First-principles data

At the PBE level, 2H-SiC (uniaxial strain ∥ [0001]: +1%, transverse dimensions constant) shows a lowest optical phonon at the zone centre (negative if imaginary) of 257.4 cm⁻¹ and a mean electronic relative permittivity of 7.117. In the lab, unstrained SiC (P63mc) shows an electronic permittivity of 6.51 (in the basal plane, long-wavelength limit of Cauchy fit to measured indices).
According to LDA, a nanosheet of ZrS₂ (in-plane εxx = εyy = +1.5%) (remark: without LO-TO splitting) has a highest zone-center phonon frequency of 334 cm⁻¹.
According to r²SCAN, NaY₂FeO₆ in R3̄ has a lattice constant a of 5.601 Å, a lattice constant c of 12.85 Å, a density of 5.034 g/cm³, a mean distance to the nearest neighbour of 1.962 Å, a shortest distance from O to its first shell of neighbours of 1.848 Å and a longest distance from O to its first shell of neighbours of 1.848 Å.
According to HSE06, ordered SnS₀.₆Se₁.₄ in P3m1 has a calculated smallest direct gap of 1.531 eV.